beta-HgS in F-43m
functional: HSE06 hybrid DFT
calculated band gap: 0.43 eV
measured: HgS (F-43m): optical gap 0.54 eV (film, absorption edge from transmission and reflection)

β-GaS in P63/mmc, sheet, 1 layer
functional: PBE+D3(BJ)
ionisation energy: 6.26 eV
measured: GaS (P63/mmc): ionisation energy 6.5 eV

AlH3 in R-3c, (11-20) surface, 4.5 Å film
functional: PBE0@PBE
calculated band gap: 4.83 eV
measured: bulk AlH3 (R-3c): optical gap 3.72 eV (powder, UV-vis diffuse reflectance absorption edge)

Mg2PCl in P-6m2, no. 187
functional: GGA-PBEsol
unit cell dimension a: 4.481 angstrom
lattice parameter c: 5.163 angstrom
density ρ: 2.127 g/cm3
average nearest-neighbor distance ⟨d_NN⟩: 2.582 angstrom
shortest nearest-neighbor distance: 2.582 angstrom

Al2VSc in Pmmm, no. 47, (110)-oriented surface, 6.9 Å film
functional: GGA-PBEsol
average nearest-neighbor distance ⟨d_NN⟩: 2.626 angstrom
film thickness measured between the outermost atomic centers: 5.115 angstrom
shortest nearest-neighbor distance: 2.441 angstrom

ordered PtGe0.125Si0.875 in Pm, no. 6
functional: GGA-PBE
mean separation ⟨d⟩ between platinum and its 10 closest neighbors: 2.709 angstrom

BiNbLi2O6 in R-3, no. 148, (11-20)-oriented surface, 7.9 Å film
functional: GGA-PBE
average nearest-neighbor distance ⟨d_NN⟩: 1.948 angstrom
film thickness measured between the outermost atomic centers: 7.243 angstrom
shortest nearest-neighbor distance: 1.772 angstrom

hcp Y in P63/mmc, (11-20) surface, 7.2 Å film
functional: rev-vdW-DF2
work function: 3.13 eV
measured: Y (P63/mmc): work function 3.07 eV (thermionic)

ordered CdS0.8Se0.2 in R3m, no. 160, (11-20)-oriented surface, 6.3 Å film
functional: HSE06@PBE
calculated band gap: 2.51 eV

ordered GaSe0.625S0.375 in P3m1, no. 156, Zn(Ga) (site 7 of 8), 1 in 24
functional: DFT-LDA
remark: doubtful: it includes the strain energy of another functional's geometry
substitution energy: 0.91 eV

MnLaSi2 in Cmcm, no. 63, neutral Mn(i), 32-atom cell
functional: GGA-PBEsol
largest atomic shift in the host crystal: 0.254 angstrom

La2O3 in P6/mmm, no. 191
functional: DFT-LDA
calculated maximum gap around the Fermi energy: 1.465 eV
calculated gap between the highest occupied and lowest unoccupied levels: 1.465 eV
measured: La2O3 (P-3m1): band gap 6.0 eV